Calculated properties

## Ni7Pt (#225)
DFT (r2SCAN) results
maximum on-site magnetic moment: 0.92 μB
magnetization: 0.72 T
magnitude of the spin polarisation P at the Fermi energy: 73 %
energetic preference for ferromagnetism over the lowest-lying alternative ordering: 65 meV per magnetic atom

## cuprous chromite (#194)
r2SCAN+U results
maximum on-site magnetic moment: 2.44 μB
magnetization: 0.00 T
energetic preference for ferromagnetism over the lowest-lying alternative ordering: -7 meV per magnetic atom
experiment: CuCrO2 (R-3m): ordered moment 2.8 μB (single crystal, for Cr, 5 K, neutron diffraction)

## marcasite-type nickel diselenide (#58)
DFT (r2SCAN) results
maximum on-site magnetic moment: 1.18 μB
magnetization: 0.00 T
energetic preference for ferromagnetism over the lowest-lying alternative ordering: -142 meV per magnetic atom

## iron rhodium (#129)
DFT (r2SCAN) results
maximum on-site magnetic moment: 3.16 μB
magnetization: 1.79 T
magnitude of the spin polarisation P at the Fermi energy: 46 %
energetic preference for ferromagnetism over the lowest-lying alternative ordering: 16 meV per magnetic atom
experiment: FeRh (CsCl-type, Pm-3m): saturation moment per atom 1.85 μB (polycrystal, 52.0 at.% Rh; high-temperature ferromagnetic phase, extrapolated to 0 K, magnetization); FeRh (Pm-3m): ordered moment 3.3 μB (for Fe, neutron diffraction)

## CeHfO2N (Pna21)
DFT (r2SCAN) results
maximum on-site magnetic moment: 0.91 μB
magnetization: 0.00 T
energetic preference for ferromagnetism over the lowest-lying alternative ordering: -3 meV per magnetic atom

## Co2TaN3 (#36)
DFT (r2SCAN) results
maximum on-site magnetic moment: 2.13 μB
magnetization: 0.00 T
energetic preference for ferromagnetism over the lowest-lying alternative ordering: -149.4 meV per magnetic atom

## Ag16Cu7Rh(PO4)8 (#1)
DFT (r2SCAN) results
remark: the magnetic order is undecided
maximum on-site magnetic moment: 1.08 μB
magnetization: 0.03 T
energetic preference for ferromagnetism over the lowest-lying alternative ordering: 0.0 meV per magnetic atom

## Tb3Al2 (#136)
DFT (r2SCAN) results
remark: 4f moments left out
maximum on-site magnetic moment: 0.10 μB
magnetization: 0.00 T
magnitude of the spin polarisation P at the Fermi energy: 0.00 %
energetic preference for ferromagnetism over the lowest-lying alternative ordering: -43 meV per magnetic atom

## Ti3Sb (Pm-3n)
DFT (r2SCAN) results
maximum on-site magnetic moment: 0.59 μB
magnetization: 0.42 T
magnitude of the spin polarisation P at the Fermi energy: 3 %
energetic preference for ferromagnetism over the lowest-lying alternative ordering: 14 meV per magnetic atom

## Y8CdMn7O24 (#2)
r2SCAN+U results
maximum on-site magnetic moment: 3.36 μB
magnetization: 0.68 T
energetic preference for ferromagnetism over the lowest-lying alternative ordering: 6 meV per magnetic atom

## CrRh2Ir4 (P-31m)
DFT (r2SCAN) results
maximum on-site magnetic moment: 2.24 μB
magnetization: 0.00 T
magnitude of the spin polarisation P at the Fermi energy: 0.00 %
energetic preference for ferromagnetism over the lowest-lying alternative ordering: -17 meV per magnetic atom

## La9Gd3OCl34 (Pm)
DFT (r2SCAN) results
remark: the magnetic order is undecided
maximum on-site magnetic moment: 6.86 μB
magnetization: 0.07 T
energetic preference for ferromagnetism over the lowest-lying alternative ordering: -1 meV per magnetic atom